DFT results

a learned potential, on a structure that the potential relaxed and DFT didn't run on ZrW2O7 [P21] finished: MLIP-relaxed volume (no DFT relaxation) = 11.71 Å3/atom, MLFF formation energy E_form of the MLFF-optimised structure without DFT re-optimisation = -2.595 eV/atom, MLIP energy above competing phases (MLIP-relaxed structure, no DFT relaxation) = 55 meV per atom
a learned potential, on a structure that the potential relaxed and DFT didn't run on TaW2Mn4B4 [I4/mmm] finished: MLIP-relaxed volume (no DFT relaxation) = 10.42 Å3/atom, MLFF formation energy E_form of the MLFF-optimised structure without DFT re-optimisation = -0.299 eV/atom, MLIP energy above competing phases (MLIP-relaxed structure, no DFT relaxation) = 125 meV per atom
a learned potential, on a structure that the potential relaxed and DFT didn't run on BiNbO4 [Imm2] finished: MLIP-relaxed volume (no DFT relaxation) = 15.82 Å3/atom, MLFF formation energy E_form of the MLFF-optimised structure without DFT re-optimisation = -2.096 eV/atom, MLIP energy above competing phases (MLIP-relaxed structure, no DFT relaxation) = 145 meV per atom [experiment: BiNbO4 (P-1): volume = 13.55 Å³/atom (diffraction)]
a learned potential, on a structure that the potential relaxed and DFT didn't run on Li3Co2Ni2H4 [P4/nmm] finished: MLIP-relaxed volume (no DFT relaxation) = 8.09 Å3/atom, MLFF formation energy E_form of the MLFF-optimised structure without DFT re-optimisation = -0.220 eV/atom, MLIP energy above competing phases (MLIP-relaxed structure, no DFT relaxation) = 68 meV per atom
a learned potential, on a structure that the potential relaxed and DFT didn't run on Li5AsH2 [I4/mcm] finished: MLIP-relaxed volume (no DFT relaxation) = 12.82 Å3/atom, MLFF formation energy E_form of the MLFF-optimised structure without DFT re-optimisation = -0.544 eV/atom, MLIP energy above competing phases (MLIP-relaxed structure, no DFT relaxation) = 109 meV per atom
a learned potential, on a structure that the potential relaxed and DFT didn't run on LiSi3BO8 [P1] finished: MLIP-relaxed volume (no DFT relaxation) = 11.30 Å3/atom, MLFF formation energy E_form of the MLFF-optimised structure without DFT re-optimisation = -2.994 eV/atom, MLIP energy above competing phases (MLIP-relaxed structure, no DFT relaxation) = 53 meV per atom
a learned potential, on a structure that the potential relaxed and DFT didn't run on RbBC7 [P-6m2] finished: MLIP-relaxed volume (no DFT relaxation) = 13.61 Å3/atom, MLFF formation energy E_form of the MLFF-optimised structure without DFT re-optimisation = -0.038 eV/atom, MLIP energy above competing phases (MLIP-relaxed structure, no DFT relaxation) = 80 meV per atom
a learned potential, on a structure that the potential relaxed and DFT didn't run on Cd3IrO6 [R-3] finished: MLIP-relaxed volume (no DFT relaxation) = 13.12 Å3/atom, MLFF formation energy E_form of the MLFF-optimised structure without DFT re-optimisation = -1.001 eV/atom, MLIP energy above competing phases (MLIP-relaxed structure, no DFT relaxation) = 68 meV per atom
a learned potential, on a structure that the potential relaxed and DFT didn't run on Mo2O5 [C2/c] finished: MLIP-relaxed volume (no DFT relaxation) = 11.63 Å3/atom, MLFF formation energy E_form of the MLFF-optimised structure without DFT re-optimisation = -1.953 eV/atom, MLIP energy above competing phases (MLIP-relaxed structure, no DFT relaxation) = 36 meV per atom
a learned potential, on a structure that the potential relaxed and DFT didn't run on Y4Co4Tl3Al [Pmm2] finished: MLIP-relaxed volume (no DFT relaxation) = 20.18 Å3/atom, MLFF formation energy E_form of the MLFF-optimised structure without DFT re-optimisation = -0.355 eV/atom, MLIP energy above competing phases (MLIP-relaxed structure, no DFT relaxation) = 70 meV per atom
a learned potential, on a structure that the potential relaxed and DFT didn't run on CdHf2O5 [C2/c] finished: MLIP-relaxed volume (no DFT relaxation) = 12.46 Å3/atom, MLFF formation energy E_form of the MLFF-optimised structure without DFT re-optimisation = -3.156 eV/atom, MLIP energy above competing phases (MLIP-relaxed structure, no DFT relaxation) = 101 meV per atom
a learned potential, on a structure that the potential relaxed and DFT didn't run on Ba3Os2C4 [Cmmm] finished: MLIP-relaxed volume (no DFT relaxation) = 23.06 Å3/atom, MLFF formation energy E_form of the MLFF-optimised structure without DFT re-optimisation = 0.321 eV/atom, MLIP energy above competing phases (MLIP-relaxed structure, no DFT relaxation) = 409 meV per atom